Simulation summary

hybrid DFT (HSE06) predicts that monoclinic AlCuOSe (P21/c, monoclinic) has a calculated VBM–CBM gap of 2.17 eV.
DFT (r2SCAN) gives trigonal Ta32SnBa7O88 (P312, trigonal) a calculated VBM–CBM gap of 2.70 eV.
HSE06 with spin-orbit coupling gives 3R-MoSe2 (R3m) a calculated VBM–CBM gap of 1.38 eV. In experiments on MoSe2 (3-layer polytype, R3m), the optical gap is 1.51 eV (nanostructure, 2 layers, photoluminescence).
hybrid DFT (HSE06) predicts that rhombohedral BaCs6Br8 (R-3, rhombohedral) has a calculated VBM–CBM gap of 5.37 eV.
DFT (r2SCAN) predicts that cubic TaS (Fm-3m, cubic) has a calculated VBM–CBM gap of 0.00 eV.
QSGW gives orthorhombic Ag2GeTe2Se (Cmc21, orthorhombic) a calculated VBM–CBM gap of 0.84 eV.
DFT-PBEsol gives monoclinic Ga7Cu8SbO16 (C2/m, monoclinic) a calculated VBM–CBM gap of 1.24 eV.
r²SCAN+rVV10 predicts that trigonal Hg5Te4S (P3m1, trigonal) has a calculated VBM–CBM gap of 0.00 eV.
GW (G₀W₀@r²SCAN) gives tetragonal Sr2TeF2 (I4/mmm, tetragonal) (start: r²SCAN) a calculated VBM–CBM gap of 4.16 eV.
hybrid DFT (HSE06) gives BaHfSe3 (P-1) a calculated VBM–CBM gap of 0.62 eV.
hybrid DFT (HSE06) gives In2O(PO4) (P-1) a calculated VBM–CBM gap of 3.35 eV.
G0W0 with spin-orbit coupling gives defect chalcopyrite In2HgTe4 (I-4, tetragonal) a calculated VBM–CBM gap of 1.18 eV. Experiment gives In2HgTe4 (I-4) a band gap of 0.86 eV.
DFT (r2SCAN) predicts that BiMoO4 (P-1) has a calculated VBM–CBM gap of 1.39 eV.
hybrid DFT (HSE06) predicts that rhombohedral Ag3LaS3 (R-3, rhombohedral) has a calculated VBM–CBM gap of 2.25 eV.
hybrid DFT (HSE06) predicts that Ba8ZrTi7O24 (I4mm) has a calculated VBM–CBM gap of 3.34 eV.
r²SCANh gives tetragonal InNaTe2 (I4/mcm, tetragonal) a calculated VBM–CBM gap of 1.53 eV.
DFT (r2SCAN) gives rhombohedral Al9Ca5 (R-3m, rhombohedral) a calculated VBM–CBM gap of 0.00 eV.
DD-r²SCANH with spin-orbit coupling predicts that Rb2GeTeO6 (R3) has a calculated VBM–CBM gap of 6.44 eV.
hybrid DFT (HSE06) gives triclinic In24CuSi11S36 (P1, triclinic) a calculated VBM–CBM gap of 0.30 eV.
hybrid DFT (HSE06) predicts that monoclinic BeZn2Te3 (Cc, monoclinic) has a calculated VBM–CBM gap of 2.82 eV.
hybrid DFT (HSE06) predicts that monoclinic CdAg2SiSe2S2 (Pc, monoclinic) has a calculated VBM–CBM gap of 2.12 eV.
hybrid DFT (HSE06) gives triclinic Zr3NiBa2F20 (P1, triclinic) a calculated VBM–CBM gap of 3.83 eV.
hybrid DFT (HSE06) gives rhombohedral CsBO2 (R-3c, rhombohedral) a calculated VBM–CBM gap of 5.50 eV.
DFT (r2SCAN) predicts that Y2AlSe (Cmcm) has a calculated VBM–CBM gap of 0.00 eV.
hybrid DFT (HSE06) predicts that tetragonal NaCsSe (P4/nmm, tetragonal) has a calculated VBM–CBM gap of 3.10 eV.
DD-r²SCANH predicts that DyHO (R-3m) (remark: 4f levels left out) has a calculated VBM–CBM gap of 4.86 eV.
DFT (r2SCAN) gives cubic InTa3 (Pm-3n, cubic) a calculated VBM–CBM gap of 0.00 eV.
GW (G₀W₀@r²SCAN) gives InGaTe3 (Cc) (start: r²SCAN) a calculated VBM–CBM gap of 1.62 eV.
G0W0 with spin-orbit coupling gives hexagonal WN2 (P6422, hexagonal) a calculated VBM–CBM gap of 1.59 eV.
G0W0 with spin-orbit coupling predicts that AgMg2AlTe4 (I-42m) has a calculated VBM–CBM gap of 2.99 eV.
hybrid DFT (HSE06) predicts that triclinic AlMg2AsN4 (P1, triclinic) has a calculated VBM–CBM gap of 3.88 eV.
G0W0 with spin-orbit coupling gives tetragonal Zn5SeS4 (I-4, tetragonal) a calculated VBM–CBM gap of 3.38 eV.